First-principles data

formula & space group & system & theory & remark & result & measured \\
\hline
Nb2VMo & F-43m & substitutional Zr impurity at the vanadium site, site fraction 1/8 & r2SCAN & - & density of states within about 0.4 eV of the Fermi energy 1.186 states/eV per atom & - \\
Sc3CuZn3Si2 & P31m & neutral Zn-on-Si antisite, 27-atom cell & HSE06 & - & density of states within about 0.4 eV of the Fermi energy 0.270 states/eV per atom & - \\
Mg2Rh3In & P4/mmm & (110) surface, film thickness 8.9 Å & rev-vdW-DF2 & - & work function φ 4.6 eV & - \\
VInF3 & Pm-3m & substitutional Mo impurity at the vanadium site, site fraction 1/6 & r²SCAN0 & doubtful & theoretical largest eigenvalue gap in the neighborhood of the Fermi level 2.821 eV; cell spin magnetic moment 0.250 Bohr magnetons; maximum atom-resolved spin moment 2.474 Bohr magnetons & - \\
AgAl3 & P4/nmm & (110) surface, film thickness 10.2 Å & PET-OMAD-S (machine-learned potential) & - & surface energy per unit area 1.0 J/m² & - \\
AuAlS2 & Ibam & substitutional Hg impurity at the Al site, site fraction 1/8 & r²SCAN-L & doubtful: it includes the strain energy of another functional's geometry & ΔE_sub 3.4 eV & - \\
PtSeTe & P21/m & (010) surface, film thickness 9.8 Å & r2SCAN & doubtful: it includes the strain energy of another functional's geometry & surface energy per unit area 0.9 J/m² & - \\
Y5Fe2 & C2/c & (001) surface, 10.3 Å film & MACE-MPA-0 (machine-learned potential) & - & surface energy per unit area 1.0 J/m² & - \\
Sn2PbCd2S5 & C2/m & - & PBEsol & doubtful: the gap is so narrow that the bands may be inverted & average electron effective mass 0.27 m0 & - \\
V3Mo3Sb2 & R32 & - & r²SCAN+SOC & - & density of states within about 0.2 eV of the Fermi energy 0.637 states/eV per atom & - \\
CdCr2S4 thiospinel & - & - & HSEsol & - & theoretical largest eigenvalue gap in the neighborhood of the Fermi level 1.855 eV; theoretical ε(lowest unoccupied) − ε(highest occupied) 1.855 eV; maximum atom-resolved spin moment 3.138 Bohr magnetons & optical gap = 1.6 eV (spinel, 300 K, approximate), ordered moment = 3 μB (normal cubic spinel, single crystal, for Cr, 2 K, SQUID magnetometry) \\
FePd2Cu & I4/mmm & (100) surface, film thickness 7.8 Å & r2SCAN & - & net magnetic moment μ 1.0 μB/atom & - \\